MS2 gives a two-dimensional (2D) nanosheet of GaNaSSe (in the InGaSSe lattice) a DOS within ~0.2 eV of E_F of 1.413 states/eV per atom.
DFT-PBE gives hexagonal TaTi2C2Si (space group P63mc, No. 186) a crystallographic density D_x of 7.389 g/cm^3, an average nearest-neighbor distance of 2.235 Å, an a of 3.093 Å, a c lattice constant of 17.84 Å and an average Ta-site bond length (3 nearest neighbors) of 2.167 Å.
DFT-PBE gives tetragonal TiSnBa2O6 (space group P4/mmm, No. 123) a mean atomic volume of 14 Å^3/atom.
rev-vdW-DF2 predicts that tetragonal MoAs2 (space group I4/mmm, No. 139) has a DOS within ~0.2 eV of E_F of 0.700 states/eV per atom and an avg. Fermi velocity v_F of 5.315 10⁵ m/s.
DFT-PBE gives HfNbN2 (space group P-6m2) (at 15 GPa) a DOS within ~0.2 eV of E_F of 0.329 states/eV per atom and an avg. Fermi velocity v_F of 4.757 10⁵ m/s.
EAM (force field) predicts that trigonal CuNi2Co5 (space group P3m1, No. 156) has a c44 of 58.34 GPa, a Poisson's ratio (Voigt–Reuss–Hill average) of 0.323, an aggregate compressional wave velocity V_P of 5.410 km s⁻¹, a speed of sound (shear waves, polycrystal) of 2.769 km s⁻¹ and a Debye temperature (elastic) of 413.0 K.
DFT-PBEsol gives rhombohedral Al4CdAs4S (space group R3m, No. 160) a ΔE_f of -0.5 eV atom⁻¹.
DFT (LDA) predicts that trigonal Mg3H4O5 (space group P-3m1, No. 164) has a theoretical band gap of 4.3 eV.
SevenNet-l3i5 (machine-learned potential) predicts that monoclinic SnPdAg2 (space group Pm, No. 6) has a ΔE_f of -0.2 eV atom⁻¹.
MACE-MPA-0+D3(BJ) (machine-learned potential) gives tetragonal TiNbHf2O8 (space group I-42m, No. 121) (remark: without LO-TO splitting) a highest-frequency Γ mode without LO–TO splitting of 682 cm^-1.
DFT-r2SCAN gives tetragonal TiAl2SrO6 (space group I-42m, No. 121) a CBM effective mass of 1.43 m_e.
DFT-PBEsol predicts that CdCu3SnSiO8 (space group R3m) (-1% biaxial strain in the (0001) plane) has a mean atomic volume of 11 Å^3/atom.
DFT-PBE predicts that rutile MoO2 (space group P42/mnm, No. 136) (+3.6% axial strain in the [001] direction) has a net magnetization of 0.7 μ_B/atom.
DFT-r2SCAN gives beta-Fe2PO5 (-0.8% axial strain in the [001] direction) an a of 5.353 Å, a c lattice constant of 12.38 Å, a crystallographic density D_x of 4.167 g/cm^3, an average nearest-neighbor distance of 1.723 Å, a minimum first-shell distance around P of 1.528 Å and a largest P–ligand distance in the first coordination shell of 1.528 Å. Experiment gives unstrained Fe2PO5 (α, Pnma) a density of 4.039 g/cm³ (single crystal). Experiment gives unstrained Fe2PO5 (I41/amd) a = 5.342, c = 12.485 Å (17 K, diffraction).
DFT-PBE predicts that hexagonal CsMgCl3 (space group P63/mmc) (-3.6% biaxial strain in the (0001) plane) has a strain perpendicular to the (0001) plane of 0.635 %.
r²SCAN+D3(BJ) predicts that tetragonal TiBaO3 (space group P4mm, No. 99) (under biaxial strain of +0.8% in the (100) plane) has a mean atomic volume of 13 Å^3/atom. Experiment gives unstrained TiBaO3 (P4mm) a volume of 12.86 Å³/atom (diffraction).
DFT-PBE predicts that tetragonal NiFe2Mn (space group P4mm, No. 99) has an a of 2.469 Å, a c lattice constant of 7.097 Å, a crystallographic density D_x of 8.646 g/cm^3 and an average nearest-neighbor distance of 2.435 Å.
DFT-PBEsol predicts that trigonal Zn5MnTe6 (space group P3m1, No. 156) has a mean atomic volume of 29 Å^3/atom.
PET-OMat-S (machine-learned potential) gives monoclinic NiCo2FeB2 (space group Cm, No. 8) (under biaxial strain of +2% in the (001) plane) a mean atomic volume of 9 Å^3/atom.
DFT-PBEsol predicts that WTiC2 (space group P-6m2) (remark: doubtful: it includes the strain energy of another functional's geometry) has a ΔE_f of -0.4 eV atom⁻¹.
DFT-r2SCAN predicts that NiAs-type CrAs (space group P63/mmc, No. 194) (remark: doubtful) has an avg. Fermi velocity v_F of 4.905 10⁵ m/s.
RPBE gives cubic ZnLi (space group Pm-3m, No. 221) a DOS within ~0.2 eV of E_F of 0.321 states/eV per atom, an avg. Fermi velocity v_F of 10.94 10⁵ m/s and a Hill shear modulus of 24.97 GPa.
PET-OMat-S (machine-learned potential) gives monoclinic Pd3FeB4 (space group Pm, No. 6) a bulk modulus K of 195 GPa.
DFT-r2SCAN predicts that hexagonal WHfN2 (space group P-6m2, No. 187) has a DOS within ~0.2 eV of E_F of 0.135 states/eV per atom.